{"compound": "wurtzite GaAs", "space_group": "P63mc", "system": "-1.5% uniaxial strain along [11-20]", "method": "bond-order (force field)", "V/N [Å³ per atom]": 22.6, "lab value": "unstrained GaAs (F-43m): volume 22.59 Å³/atom (diffraction)"}
{"compound": "ordered Sn₀.₇₅Si₀.₂₅S₂", "space_group": "Pmmm", "method": "r²SCAN", "density of states N(E) averaged over approximately E_F ± 0.4 eV [states/eV per atom]": 0.104}
{"compound": "Co₂Cr₃MnO₈", "space_group": "R3̄m", "method": "PBE+U", "net magnetic moment μ [Bohr magnetons per atom]": 0.50}
{"compound": "KLaZrTiO6", "space_group": "P2/m", "system": "at 1.5 GPa", "method": "HSE", "calculated E_g [eV]": 3.60}
{"compound": "Cs₂GeI₆", "space_group": "Fm3̄m", "system": "-1.2% uniaxial strain along [110]", "method": "GGA-PBEsol", "remark": "without LO-TO splitting", "highest Γ-point phonon frequency [cm⁻¹]": 166}
{"compound": "HgMnSi", "space_group": "F4̄3m", "system": "on the lattice of AuMnSi", "method": "r²SCAN", "net magnetic moment μ [Bohr magnetons per atom]": 1.52}
{"compound": "Si₃C₅", "system": "nanosheet", "method": "GGA-PBE", "unit cell dimension a [angstrom]": 3.021, "b [angstrom]": 5.212, "average nearest-neighbor distance [angstrom]": 1.593, "distance between the outermost atomic planes [angstrom]": 3.213}
{"compound": "rutile TiO2", "space_group": "P42/mnm", "system": "+1% biaxial strain in the (001) plane", "method": "GW (G0W0@PBEsol)", "calculated direct gap E_g,dir [eV]": 3.273, "lab value": "unstrained TiO2 (rutile, P42/mnm): smallest direct gap 3.2 eV"}
{"compound": "berndtite (SnS₂)", "space_group": "P3̄m1", "method": "PBE+D3(BJ)", "wavenumber of the lowest-lying optical phonon at the Brillouin zone centre (negative if imaginary) [cm⁻¹]": 199.6, "⟨ε_∞⟩": 8.060, "lab value": "electronic permittivity 7.6 (in the basal plane)"}
{"compound": "Pd₃AuSn₂", "space_group": "P3̄m1", "system": "+2% uniaxial strain along [1-100], other dimensions held", "method": "GGA-PBE", "density of states N(E) averaged over approximately E_F ± 0.2 eV [states/eV per atom]": 0.355}
{"compound": "Mn₂RhCoGe₂", "space_group": "P6̄m2", "method": "GGA-PBEsol", "density [g cm⁻³]": 9.109, "average nearest-neighbor distance [angstrom]": 2.419, "unit cell dimension a [angstrom]": 4.132, "c-axis lattice parameter [angstrom]": 5.140, "mean bond length between the Rh site and its 11 nearest neighbours [angstrom]": 2.607}
{"compound": "BiGaSe₂Te", "space_group": "P3m1", "system": "at 0.5 GPa", "method": "r2SCAN+D3(BJ)", "density of states N(E) averaged over approximately E_F ± 0.4 eV [states/eV per atom]": 0.185}
{"compound": "Ca₂Cd₂O₃S", "space_group": "P4/mmm", "method": "GGA-PBEsol", "calculated E_g [eV]": 0.00}
{"compound": "TaV₂ Laves phase", "space_group": "Fd3̄m", "method": "RPBE", "ΔH_f [eV per atom]": -0.11}
{"compound": "RbNbS₃", "space_group": "Amm2", "method": "GGA-PBE", "remark": "doubtful: it includes the strain energy of another functional's geometry", "ΔH_f [eV per atom]": -0.98}
{"compound": "galena (PbS)", "space_group": "Fm3̄m", "method": "GGA-PBE", "V/N [Å³ per atom]": 27.1, "lab value": "volume 25.91 Å³/atom (150 K, diffraction)"}
{"compound": "Ag₃Ga₄", "space_group": "Amm2", "method": "GGA-PBEsol", "density of states N(E) averaged over approximately E_F ± 0.2 eV [states/eV per atom]": 0.321}
{"compound": "Nb2W3S5Se5", "space_group": "Cm", "method": "PBE+D3(BJ)", "V/N [Å³ per atom]": 19.1}
{"compound": "half-Heusler MnPtSn", "space_group": "F4̄3m", "system": "at 12 GPa", "method": "r²SCAN", "remark": "without LO-TO splitting", "highest Γ-point phonon frequency [cm⁻¹]": 211}
{"compound": "ordered Cd₀.₅Hg₀.₅S", "space_group": "P4/mmm", "method": "GGA-PBE", "bulk modulus K [GPa]": 69}
{"compound": "Pb₂CGe", "space_group": "P4̄m2", "method": "optB88-vdW", "elastic stiffness constant C33 [GPa]": 56.51, "elastic stiffness constant C44 [GPa]": 24.42, "Poisson's ratio (Voigt–Reuss–Hill average)": 0.322, "longitudinal sound speed in the polycrystalline material [km/s]": 3.014, "transverse acoustic velocity v_T in polycrystalline form [km/s]": 1.545, "Debye characteristic temperature from elastic data [K]": 172.4}
{"compound": "Tl3AsSe3", "space_group": "R3m", "system": "on the lattice of Tl3AsS3", "method": "HSEsol", "calculated direct gap E_g,dir [eV]": 0.778, "lab value": "unstrained Tl3AsSe3 (R3m): band gap 1.3 eV"}
{"compound": "rock-salt MgS", "space_group": "Fm3̄m", "method": "B3LYP", "calculated direct gap E_g,dir [eV]": 5.200}
{"compound": "SrAg5", "space_group": "P6/mmm", "method": "GGA-PBEsol", "density [g cm⁻³]": 8.299, "average nearest-neighbor distance [angstrom]": 2.875, "unit cell dimension a [angstrom]": 5.642, "c-axis lattice parameter [angstrom]": 4.551, "mean first-shell distance ⟨R⟩ for the Ag site [angstrom]": 2.806, "lab value": "density 8.16 g/cm³ (hexagonal), a = 5.644, c = 4.631 Å (diffraction)"}